With DFT-PBEsol, we obtain for Mn23C6 (Fm-3m) (at 1.5 GPa) (remark: doubtful) a volume per atom of 9.2 A^3/atom. In the lab, Mn23C6 (Fm-3m) at ambient pressure shows a volume of 10.25 Å³/atom (298 K, diffraction).
Calculations on CsAgO (I4/mmm) with DFT-PBEsol yield a volume per atom of 26.3 A^3/atom. Measurements on it find a volume of 26.96 Å³/atom (diffraction).
Calculations on C<sub>8</sub>H<sub>7</sub>Cl<sub>4</sub>N<sub>2</sub>O<sub>2</sub> (P2<sub>1</sub>/m) (external pressure of 1.5 GPa) with r2SCAN+rVV10 yield a volume per atom of 10.7 A^3/atom. In experiments on C8H7Cl4N2O2 (P21/m) at ambient pressure, the volume is 11.99 Å³/atom (100 K, diffraction).
Calculations on RaSr<sub>2</sub>Cd<sub>6</sub>As<sub>6</sub> (P-31m) with PET-MAD-S 1.6 (machine-learned potential) yield a volume per atom of 27.0 A^3/atom.
Calculations on Ti<sub>4</sub>CoNi<sub>3</sub> (P-1) (P-1 ordered phase, 38% dissimilar pairs) with r2SCAN+rVV10 yield a volume per atom of 13.2 A^3/atom.
With DFT-PBEsol, we obtain for AuInSn (R3m) a volume per atom of 23.4 A^3/atom.
With DFT-r2SCAN, we obtain for Sr<sub>2</sub>ZrPt<sub>3</sub>Sb<sub>4</sub> (P-4m2) ((001)-plane biaxial strain: -1.2%) a volume per atom of 24.1 A^3/atom.
With DFT-HSE06, we obtain for Y<sub>3</sub>O<sub>2</sub> (R-3m) a volume per atom of 18.0 A^3/atom.
With DFT-PBEsol, we obtain for CsCuBr3 (P63/mmc) (remark: doubtful) a volume per atom of 28.7 A^3/atom. Experimentally, CsCuBr3 (C2221) has a volume of 30.98 Å³/atom (diffraction).
With r2SCAN+D3(BJ), we obtain for HgGaBr4 (P-1) a volume per atom of 31.2 A^3/atom.
Calculations on ordered Tl<sub>2</sub>Se<sub>2.5</sub>Te<sub>0.5</sub> (I4/m) (external pressure of 1.5 GPa) with DFT-PBEsol yield a volume per atom of 26.0 A^3/atom.
With MACE-MPA-0 (machine-learned potential), we obtain for Sr2Ge3O8 (C2/m) a volume per atom of 13.2 A^3/atom.